With r²SCAN, we obtain for the (110) surface of chalcopyrite MgSiAs2 [I-42d] (ending in As over MgSi) a surface energy per unit area of 0.74 J m⁻².

Calculations on the (100) Cs$_2$WS$_4$ surface [Pnma, orthorhombic] (CsS$_2$-terminated, with S, half a layer of W and CsS beneath) with r2SCAN+rVV10 yield an outward displacement of the outermost S atoms relative to the slab centre of 0.00 angstrom and an outward displacement of the outermost Cs atoms relative to the slab centre of 0.12 angstrom.

Calculations on a random alloy of Zr2.5Sc2.5Si3 [P63/mcm] with r²SCAN yield an E$_{mix}$ of 12.5 meV atom⁻¹, an interaction parameter Ω of 0.080 eV per shared site, a density ρ of 4.54 g/cm^3 and a volume in excess of the Vegard's law prediction of -0.4 %.

With HSE06, we obtain for the (100) Cd$_3$BeTe$_4$ surface [P$\bar{4}$3m, cubic] (terminated by half a layer of Cd, with 2 Te beneath, from the bulk band edges) an EA of 3.30 eV.

Calculations on the (10$\bar{1}$0) NaCaAlF$_6$ surface [P321, trigonal] (F-terminated, with F, F and Na beneath, from the bulk band edges) with HSE06 yield an EA of 1.52 eV.

With r²SCAN, we obtain for the (101) DyZn$_2$ surface [Imma, orthorhombic] (Dy-terminated, with Dy beneath) a work function Φ of 2.89 eV.

With r²SCAN, we obtain for Cu$_2$FeSnSe$_4$ [I$\bar{4}$2m, tetragonal] an E above hull of 28 meV atom⁻¹, a cohesive energy (E$_{coh}$) of 3.59 eV/atom, a density ρ of 5.58 g/cm^3 and an E$_{form}$ (SOC) of -0.355 eV/atom. Measurements on Cu2FeSnSe4 (I-42m) find a density of 5.63 g/cm³ (tetragonal, X-ray density) and a formation enthalpy of -254 kJ/mol, or -0.329 eV/atom (298.15 K, calorimetry of direct synthesis from the elements).

With r2SCAN with HSE06 band edges, we obtain for Cl on O's site in MgGeO3 [Pbca] (site 8c at 0.03 0.69 0.49, in the growth that favours it most) a formation energy with the Fermi level at midgap of 0.88 eV.

With r²SCAN, we obtain for a self-trapped electron in Cu4Zr7S16 [R3m] (remark: no self-trapped carrier was found) an energy gain of the trapped state over the delocalized state of 0.00 eV.

Calculations on $\mathrm{N_{S}}$ in MgHgCd$_2$S$_4$ [I$\bar{4}$2m, tetragonal] (at the allowed chemical potentials that minimize its formation energy) with r2SCAN+rVV10 with HSE06 band edges yield an E$_f$(q = +3, E$_F$ = E$_{VBM}$) of 3.04 eV, an E$_f$(q = +2, E$_F$ = E$_{VBM}$) of 3.09 eV, an E$_f$(q = +1, E$_F$ = E$_{VBM}$) of 3.50 eV and an E$_f$(q = -1, E$_F$ = E$_{VBM}$) of 4.95 eV.

Calculations on $\mathrm{La_{Ca}}$ in Ba$_2$CaWO$_6$ [I4/m, tetragonal] with r2SCAN with HSE06 band edges (remark: further charges may be stable) yield an unpaired electron number in the q = +1 state of 0.00 and an unpaired electron number in the q = 0 state of 1.

With r²SCAN, we obtain for the (100) Ba$_3$Ga$_4$Si$_2$ surface [C2/m, monoclinic] (terminated by half a layer of Ba, with Ga and Si beneath) an outward displacement of the outermost Ba atoms relative to the slab centre of -0.19 angstrom.

Calculations on $\mathrm{V_{O}}$ in BaGe$_4$O$_9$ [P321, trigonal] (Wyckoff position 6g (0.25, 0.51, 0.33)) with HSE06 (remark: further charges may be stable; The perfect crystal gains by a distortion that a defect or a carrier set off in another calculation, so it is probably unstable at 0 K, and these numbers are for the undistorted form) yield a transition level (2+/0) above E$_v$ of 2.86 eV and a transition level (2+/0) below E$_c$ of 2.40 eV.

Calculations on Lu and V on each other's sites in LuVO3 [Pnma] (charge: 0) with r2SCAN+U yield a formation energy of a close antisite pair of 2.05 eV.

With r²SCAN, we obtain for the (100) Cu$_3$PSe$_4$ surface [Pmn2$_1$, orthorhombic] (Cu$_2$Se$_2$-terminated, with CuPSe$_2$ beneath and, on the other side, CuPSe$_2$-terminated, with Cu$_2$Se$_2$ beneath) a surface energy γ̄ (mean of top and bottom surfaces) of 0.31 J m⁻² and an isotropic part of the mean tensile surface stress of 0.6 N/m.

With r²SCAN, we obtain for the (001) surface of InTa3O9 [P21/m] (ending in 2 O over In) an outward displacement of the outermost O atoms relative to the slab centre of -0.15 angstrom.

With r2SCAN with HSE06 band edges, we obtain for $\mathrm{As_{S}}$ in NdPS [Pnma, orthorhombic] (crystallographic site 4c, frac. coords. [0.48, 0.25, 0.69]) a ZPL (h⁺ capture at q = -1) of 0.54 eV, a Franck–Condon shift for hole capture at charge -1 of 0.21 eV, an average phonon energy ⟨ħω⟩ for hole trapping at a defect of charge -1 of 14 meV, a HR factor S, lower limit (h⁺ capture, charge state -1) of 15.2, a classical activation barrier to radiationless hole capture at a centre of charge -1 of 0.13 eV and a luminescence peak if a centre of charge -1 captures a hole radiatively of 0.33 eV.

With r2SCAN with HSE06 band edges, we obtain for Sr vacancy in SrCuSbOSe2 [P21/m] (in the growth that favours it most) (remark: further charges may be stable) an E$_f$(q = 0, E$_F$ = E$_{VBM}$) of 2.51 eV and an E$_f$(q = -2, E$_F$ = E$_{VBM}$) of 2.72 eV.

Calculations on a randomly mixed alloy of SrMo$_{0.1}$W$_{0.9}$O$_4$ [I4$_1$/a, tetragonal] with HSE06 yield a theoretical E$_g$^SOC of 5.53 eV.

Calculations on a nearest-neighbor $\mathrm{C_{Al}}$–$\mathrm{V_{Al}}$ pair in α-Al$_2$O$_3$ [R$\bar{3}$c, rhombohedral] with r²SCAN (remark: C_Al–v_Al(-4) may not be converged; C_Al–v_Al(-5) may not be converged) yield a transition level (4-/5-) above E$_v$ of 6.17 eV.

With r2SCAN+rVV10 with HSE06 band edges, we obtain for Bi vacancy in Bi4GeTe7 [P-3m1] (site 2d at 1/3 2/3 0.15, in the growth that favours it most) a formation energy with the Fermi level at midgap of 0.31 eV.

Calculations on N on O's site next to a vacancy of O in HfSiO4 [I41/amd] with HSE06 yield a binding energy of the complex for E$_F$ = E$_v$ + E$_g$/2 (energy cost of separating the pair) of 0.60 eV and a binding energy of the complex for neutral pair from neutral constituents (energy cost of separating the pair) of 1.23 eV.

With r²SCAN, we obtain for a random alloy of Ru0.25Ti0.75O2 [P42/mnm] a mean absolute spin magnetic moment within Ru atomic spheres of 1.01 Bohr magnetons.

Calculations on the (11-20) surface of Pb2ZrTiO6 [R3m] (ending in O over half a plane of O and Pb2ZrTiO2) with r²SCAN yield a surface energy per unit area of 0.88 J m⁻².